- monoclinic HfSi5N8 (space group Pm): GGA-PBE me* 0.94 m₀
- tetragonal Cs3ZnCl5 (space group I4/mcm), +3% uniaxial deformation along [110]: GGA-PBEsol a-axis length 9.271 angstrom, cell length c 14.15 angstrom, mass density 3.505 g/cm^3, mean nearest-neighbor separation 2.778 angstrom, shortest Zn–X distance (X in the first shell) 2.253 angstrom, maximum distance from Zn to its first-shell neighbors 2.257 angstrom [observed: unstrained Cs3ZnCl5 (I4/mcm): a = 9.242, c = 14.493 Å (292 K, diffraction)]
- tetragonal La2MnAlO6 (space group P4/mmm): PET-OMat-S (machine-learned potential) wavenumber of the lowest-lying optical phonon at the Brillouin zone centre (negative if imaginary) 57.87 cm^-1
- trigonal Mo2SSe3 (space group P-3m1), +1.5% biaxial strain parallel to (0001), zero out-of-plane strain: HSE06@PBE calculated Eg^dir 1.666 eV
- Pt6GeSi2 (space group P-62m), +1% biaxial strain in the (0001) plane: GGA-PBE lattice strain perpendicular to the (0001) planes -1.652 %
- orthorhombic CoPt2Ni (space group Pmmm), under biaxial strain of +1.5% in the (100) plane: PET-OMat-S (machine-learned potential) strain energy Es 6.824 meV per atom, average in-plane stress (tensile positive) 5.388 GPa
- rock salt BaSe, under biaxial strain of +0.8% in the (001) plane: GGA-PBE wavenumber of the lowest-lying optical phonon at the Brillouin zone centre (negative if imaginary) 93.70 cm^-1
- zinc blende SiGe (space group F-43m), uniaxial strain ∥ [111]: +2%, transverse dimensions constant: optB86b-vdW calculated Eg 0.56 eV [observed: Si0.5Ge0.5 (alloy, amorphous): optical gap = 1.45 eV (film, hydrogenated a-Si,Ge:H, about 50 at.% Ge, glow discharge, Tauc plot)]
- monoclinic Ge4WSnO8 (space group P2/m): r²SCAN (remark: doubtful: it includes the strain energy of another functional's geometry) formation energy from the elements -1.42 eV per atom
- trigonal InGaSb2 (space group P3m1): rev-vdW-DF2 wavenumber of the lowest-lying optical phonon at the Brillouin zone centre (negative if imaginary) 30.29 cm^-1
- hexagonal Al2LuScO6 (space group P-6m2): GGA-PBEsol (remark: doubtful: the cell is unstable against strain in DFT) second-order elastic constant C11 220.2 GPa, second-order elastic constant C12 286.8 GPa, second-order elastic constant C13 71.25 GPa, second-order elastic constant C33 265.1 GPa, second-order elastic constant C44 63.03 GPa
- rhombohedral InGa3P4 (space group R3m), +2.4% biaxial strain parallel to (11-20), zero out-of-plane strain: GGA-PBEsol mean nearest-neighbor separation 2.413 angstrom, shortest P–X distance (X in the first shell) 2.388 angstrom, maximum distance from P to its first-shell neighbors 2.591 angstrom
- orthorhombic Ag11CuSn4 (space group Fmm2): PET-OMAD-S (machine-learned potential) V/N 17.8 Å³/atom
- Ge3N4 (space group P31c): GGA-PBEsol calculated Eg 2.02 eV
- AlN: GGA-PBEsol calculated Eg 4.38 eV [observed: band gap = 6.1 eV (wurtzite, 0 K)]
- V2TaCrC4 (space group C2/m): PET-OMat-S (machine-learned potential) V/N 9.6 Å³/atom
- hexagonal ZrMoN2 (space group P-6m2): PET-MAD-S 1.6 (machine-learned potential) wavenumber of the lowest-lying optical phonon at the Brillouin zone centre (negative if imaginary) 147.6 cm^-1
- antifluorite Na2S (space group Fm-3m), +1.6% biaxial strain parallel to (001), zero out-of-plane strain: r²SCAN calculated Eg 3.03 eV
- 1T-HfS2 (space group P-3m1), +1% biaxial strain in the (0001) plane: GW (G₀W₀@PBE) calculated Eg^dir 2.855 eV
- HfWTe8 (space group P422), -2.25% biaxial strain in the (001) plane, other dimensions held: revPBE mean density of states in a window of roughly ±0.2 eV centred on EF 0.278 states/eV per atom
- rhombohedral LaCrO3, +1.5% uniaxial deformation along [0001]: GGA-PBEsol largest local spin magnetic moment μ_spin 2.534 μ_B, strain energy Es 1.686 meV per atom, uniaxial stress (+ tensile, − compressive) 3.326 GPa [observed: unstrained LaCrO3 (Pnma): ordered moment = 2.8 μB (powder, for Cr, neutron diffraction)]
- hexagonal NaY3S3TeSe (space group P-6): revPBE calculated Eg^dir 1.619 eV
- B1-MoN (space group Fm-3m): PET-OMAD-S (machine-learned potential) formation energy from the elements -0.23 eV per atom [observed: MoN (phase not stated): formation enthalpy = -17 kcal/mol]
- hexagonal Hf2Mo2CN3 (space group P-6m2), -3% uniaxial deformation along [11-20]: GGA-PBEsol average strain perpendicular to the loading direction 0.699 %